Computed values

calcium tin chloride (CaSnCl$_4$) (C2/m) | r²SCAN+rVV10 | a-axis lattice constant 13.42 angstrom | b lattice parameter 4.131 angstrom | lattice parameter c 7.263 angstrom | density 2.925 g cm⁻³ | mean nearest-neighbor separation 2.760 angstrom | β angle of the conventional unit cell 122.1 deg
hafnium titanium chromium nitride (HfTi$_2$Cr$_2$N$_5$) (R3m) | DFT-r2SCAN | a-axis lattice constant 3.043 angstrom | lattice parameter c 36.48 angstrom | density 7.635 g cm⁻³ | mean nearest-neighbor separation 2.118 angstrom | shortest center-to-vertex distance in the Hf coordination polyhedron 2.196 angstrom | longest Hf bond length in the first coordination shell 2.200 angstrom
SrCuO2 (Cmcm) | DFT-r2SCAN | a-axis lattice constant 3.599 angstrom | b lattice parameter 16.20 angstrom | lattice parameter c 3.930 angstrom | density 5.309 g cm⁻³ | mean nearest-neighbor separation 2.043 angstrom | shortest center-to-vertex distance in the Sr coordination polyhedron 2.488 angstrom [expt.: a = 3.574, b = 16.332, c = 3.911 Å (orthorhombic, zigzag Cu-O chains, powder X-ray diffraction, on the paper's own axes), density 5.32 g/cm³ (single crystal, X-ray density)]
lanthanum platinum gallium nitride (LaPtGaN) (P4/nmm) | DFT-r2SCAN | a-axis lattice constant 3.972 angstrom | lattice parameter c 8.948 angstrom | density 9.825 g cm⁻³ | mean nearest-neighbor separation 2.173 angstrom | shortest center-to-vertex distance in the Ga coordination polyhedron 1.934 angstrom | longest Ga bond length in the first coordination shell 1.934 angstrom